Simulation summary

Q: What does DFT-PBE give for Co<sub>11</sub>Er<sub>3</sub>C<sub>4</sub> (P6/mmm)?
A: The volume is 11.4 Å³ per atom.

Task: estimate the revPBE+D3(BJ) result for w-aluminum nitride (biaxially strained by +0.75% in the (0001) plane).
Answer: volume 10.4 Å³ per atom
In experiments on unstrained AlN (P63mc), the volume is 10.43 Å³/atom (diffraction).